First-principles data

- Hg3 O6 S1 (P-1, No. 2): r2SCAN+rVV10 density 8.59 g/cm³, energy above competing phases -43 meV/atom, cohesive energy 3.18 eV/atom; vs experiment: Hg3 O6 S1 (P3121): density 8.52 g/cm³ (X-ray)
- Cd2 Mg1 O6 W1 (C2/m, No. 12): HSEsol theoretical band gap 3.8 eV
- Cr2ReSi6 (I4/mmm): DFT-r2SCAN density 6.99 g/cm³, energy above competing phases 64 meV/atom, cohesive energy 4.97 eV/atom, states at Fermi level 0.34 per eV per atom
- TcO(SO4)·H2O (Cc): DFT-r2SCAN theoretical band gap 1.0 eV
- Br2 Pt3 Se2 (Immm, No. 71): r2SCAN+rVV10 density 9.10 g/cm³, energy above competing phases 27 meV/atom, cohesive energy 4.15 eV/atom
- Pd5TlAl2 (P4/mmm): DFT-r2SCAN density 10.67 g/cm³, cohesive energy 4.38 eV/atom, states at Fermi level 0.41 per eV per atom
- B2 C1 La1 Pt2 (I4/mmm, No. 139): DFT-r2SCAN energy of formation -0.7 eV/atom
- Ga2 Sr1 Te4 (I422, No. 97): DFT-r2SCAN volume 34 Å³/atom; vs experiment: Ga2 Sr1 Te4 (Cccm): volume 32.54 Å³/atom (diffraction)